- ordered Mg0.5Zn0.5O [P4/mmm, tetragonal], (100) in-plane biaxial strain of -2.25%, no out-of-plane cell relaxation: DFT (PBE) ε(0) 14.7
- ZrAs [Fm-3m]: r2SCAN+rVV10 bulk modulus B_0 129 GPa
- ScInO3 [R-3c, rhombohedral]: DFT (PBEsol) direction-averaged hole mass m_h (harmonic mean) 0.739 m_e
- TiSn2S6, sheet: SCAN ionization energy 6.71 eV
- CoCu2Ni [P3m1]: r2SCAN meta-GGA computed band-gap energy 0.00 eV
- PtTe2 (platinum ditelluride) [P-3m1, trigonal]: DFT (PBEsol) D(E) averaged from about 0.2 eV below to about 0.2 eV above E_F 0.412 states/eV per atom, average Fermi velocity 5.823 10⁵ m/s, free-carrier plasma energy averaged over all directions 4.806 eV, ħω_p,ab 4.994 eV, intraband plasma frequency ω_p (E ∥ c) 4.406 eV, product of resistivity and electron mean free path, averaged over directions 16.23 10⁻¹⁶ Ω m² [measured: plasma energy 3.43 eV (in the basal plane, at 10 K, from infrared reflectivity, on a single crystal), plasma energy 3.43 eV (in the basal plane, 10 K, Drude-Lorentz fit to infrared conductivity)]
- Nb3WC2 [Cm, monoclinic]: r2SCAN meta-GGA D(E) averaged from about 0.2 eV below to about 0.2 eV above E_F 0.383 states/eV per atom
- wurtzite indium arsenide, ε_biax = +1.5% in the (0001) plane: DFT-LDA lowest Γ-point phonon frequency excluding acoustic modes (imaginary reported as negative) 36.04 cm^-1
- LuIn3 [Pm-3m]: DFT (PBEsol) lattice constant a 4.510 Å, density ρ 9.400 g/cm³, mean distance to the closest neighbouring atom 3.189 Å, minimum first-shell coordination distance d_min of Lu 3.189 Å, maximum first-shell bond length around lutetium 3.189 Å [measured: a = 4.553 Å (diffraction)]
- Hf2ZrS6 [C2/m, monoclinic], ε_biax = -4.5% in the (001) plane: PBE0@PBE computed band-gap energy 1.90 eV
- CaCr2SnO6 [C2, monoclinic]: PBE+U net spin moment 0.60 Bohr magnetons per atom
- ordered LiTa0.5Nb0.5O3 [R-3, rhombohedral], P = 2 GPa: DFT (PBEsol) average electron effective mass 0.61 m_e
- Si3Ge2Sn [Imm2, orthorhombic], ε_biax = +0.5% in the (001) plane: GFN1-xTB (tight binding) volume 24.3 Å3/atom
- cubic BaZrO3 [Pm-3m]: HSE06 hybrid DFT computed band-gap energy 4.63 eV [measured: band gap 4.93 eV (powder, diffuse reflectance)]
- ordered Sb2S1.5Te1.5 [C2/m, monoclinic], +2.4% strain along the [001] axis, no transverse cell relaxation: PBE+D3(BJ) E_strained − E_unstrained 3.334 meV/atom, longitudinal stress in uniaxial tension (+) or compression (−) 1.586 GPa
- BaAl2ZrO6 [R32, rhombohedral]: DFT (PBEsol) volume 10.8 Å3/atom
- Li2HfCoP2 [P-4m2, tetragonal]: PET-OMat-S (machine-learned potential) shear modulus (VRH average) 29.49 GPa, polycrystalline Young's modulus (Hill) 76.14 GPa, c11 103.1 GPa, c12 49.74 GPa, c13 31.99 GPa, c33 113.2 GPa
- nantokite (copper(I) chloride), ε_biax = +1.5% in the (110) plane: GFN1-xTB (tight binding) computed band-gap energy 1.73 eV [measured: unstrained CuCl (F-43m): band gap 3.4 eV]
- LuGaO3 [P3m1, trigonal], ε_biax = -3.6% in the (0001) plane: MACE-MPA-0+D3(BJ) (machine-learned potential) E_strained − E_unstrained 35.52 meV/atom, ⟨σ_∥⟩ (tension positive) -13.74 GPa
- rutile chromium dioxide [P42/mnm, tetragonal]: r2SCAN meta-GGA D(E) averaged from about 0.2 eV below to about 0.2 eV above E_F 0.169 states/eV per atom, spin polarization near the Fermi level 100 %, largest atomic spin magnetic moment 2.266 μB
- Sn2GeSiO8 [P2/m], -3% biaxial strain in the (001) plane, other dimensions held: rigid-ion Morse (force field) E_strained − E_unstrained 36.59 meV/atom, ⟨σ_∥⟩ (tension positive) -20.17 GPa
- Si3GeSn2 [Imm2]: DFT-LDA computed band-gap energy 0.00 eV
- ordered CdS0.5Se0.5 [P3m1, trigonal]: HSE06@PBE computed band-gap energy 1.63 eV
- Mo2IrCu [Pmm2], at 8 GPa: DFT (PBE) computed band-gap energy 0.00 eV